Task: estimate the LDA result for Pb5Co11 [Pm-3m].
Answer: volume 14 Å3/atom

Task: estimate the HSE06 result for MgZn5O6 [C2/m].
Answer: volume 10 Å3/atom

Task: estimate the SevenNet-l3i5 (machine-learned potential) result for InPd2Sb [P21/c].
Answer: volume 20 Å3/atom

Q: What does PET-OMat-S (machine-learned potential) give for NiTe [R3m]?
A: The volume is 19 Å3/atom.
In the lab, NiTe (P63/mmc) shows a volume of 18.15 Å³/atom (diffraction).